DFT results

Q: What does HSE06 give for In$_{3}$AlZn$_{4}$N$_{4}$O$_{4}$ (#1)?
A: The computed band gap is 1.9 eV.

Q: What does HSE12 give for the (10$\bar{1}$0) surface of Al$_{3}$PtY$_{3}$Si$_{2}$ (#189) (11.8 Å film)?
A: The computed band gap is 0.0 eV.

Q: What does r²SCAN give for the (100) surface of V$_{2}$Ta$_{3}$C$_{5}$ (#12) (13.3 Å film)?
A: The computed band gap is 0.0 eV.

Q: What does MN15 give for CuBiSrS$_{2}$Se (#63)?
A: The computed band gap is 3.7 eV.

Task: estimate the N12-SX result for the (100) surface of AgK$_{4}$Cl$_{5}$ (#79) (14.3 Å film).
Answer: computed band gap 4.3 eV

Q: What does r²SCAN give for Zn$_{3}$HgCdSe$_{5}$ (#8)?
A: The computed band gap is 0.7 eV.

Task: estimate the HSE06 result for Pd$_{2}$Ca$_{2}$Ge (#15).
Answer: computed band gap 0.0 eV

Task: estimate the HSE06 result for InPdPtCa (#216).
Answer: computed band gap 0.0 eV

Task: estimate the HSE06 result for a 2D form of CrSeI (#59) (3 layers).
Answer: computed band gap 1.0 eV

Task: estimate the HSE06 result for the (010) surface of SrAl2TiO6 (C2/c) (11.0 Å film).
Answer: computed band gap 4.1 eV

Q: What does HSE06 give for Ti$_{3}$N (#167)?
A: The computed band gap is 0.0 eV.

Q: What does HSE06 give for the (010) surface of Ta2Ti3C5 (Immm) (6.5 Å film)?
A: The computed band gap is 0.0 eV.

Q: What does HSE06 give for the (100) surface of CoTe$_{2}$ (#12) (9.6 Å film)?
A: The computed band gap is 0.0 eV.
Experiment gives bulk CoTe2 (Pnnm) a band gap of 0 eV (a metal, no gap).

Task: estimate the HSE06 result for Zr$_{3}$HfSb$_{2}$P$_{2}$ (#156).
Answer: computed band gap 0.0 eV

Q: What does PBEsol give for the (11$\bar{2}$0) surface of TiCrSiN (#160) (8.7 Å film)?
A: The computed band gap is 0.0 eV.

Q: What does HSE06 give for YInSe2 (R3m)?
A: The computed band gap is 1.1 eV.

Q: What does GAM give for the (110) surface of Al$_{3}$PdCo$_{2}$ (#123) (7.9 Å film)?
A: The computed band gap is 0.0 eV.

Q: What does SOGGA give for Zn$_{2}$AgPd$_{6}$ (#69)?
A: The computed band gap is 0.0 eV.

Q: What does PBEsol give for Al$_{3}$Cu$_{2}$Ni (#123)?
A: The computed band gap is 0.0 eV.

Task: estimate the HSE06 result for the (110) surface of Y2Nb2C3 (C2/m) (9.7 Å film).
Answer: computed band gap 0.0 eV

Task: estimate the HSE12s+SOC result for the (11$\bar{2}$0) surface of Ga$_{3}$In$_{2}$PSb$_{4}$ (#160) (8.7 Å film).
Answer: computed band gap 1.2 eV

Q: What does HISS+SOC give for ScBaTe$_{3}$ (#12)?
A: The computed band gap is 1.6 eV.

Task: estimate the HSE06 result for the (001) surface of WCa$_{2}$O$_{5}$ (#5) (5.4 Å film).
Answer: computed band gap 4.8 eV

Task: estimate the r²SCAN result for the (001) surface of TaInO$_{4}$ (#12) (19.9 Å film).
Answer: computed band gap 3.0 eV

Q: What does PBEsol give for the (001) surface of Pd$_{2}$Te (#139) (8.2 Å film)?
A: The computed band gap is 0.0 eV.

Q: What does HSE06+D3 give for InSiS$_{3}$ (#162)?
A: The computed band gap is 2.3 eV.

Q: What does MS1 give for Au$_{6}$CuPd (#139)?
A: The computed band gap is 0.0 eV.

Task: estimate the optB88-vdW result for Na$_{4}$K$_{2}$RbCsSe$_{4}$ (#107).
Answer: computed band gap 2.0 eV

Task: estimate the PBEsol+SOC result for a (10$\bar{1}$0) surface slab of IrLa$_{2}$ (about 11 Å thick, with Ce for the outermost La).
Answer: computed band gap 0.0 eV

Q: What does r2SCAN+SOC give for the (001) surface of BaY3Ru (Pmma) (13.3 Å film)?
A: The computed band gap is 0.0 eV.

Task: estimate the HSEsol result for the (010) surface of Hf$_{3}$Fe$_{2}$Si$_{4}$ (#12) (5.8 Å film).
Answer: computed band gap 0.0 eV

Q: What does HSE12+SOC give for a 2D form of ZnSbI (#63) (1 layer)?
A: The computed band gap is 1.6 eV.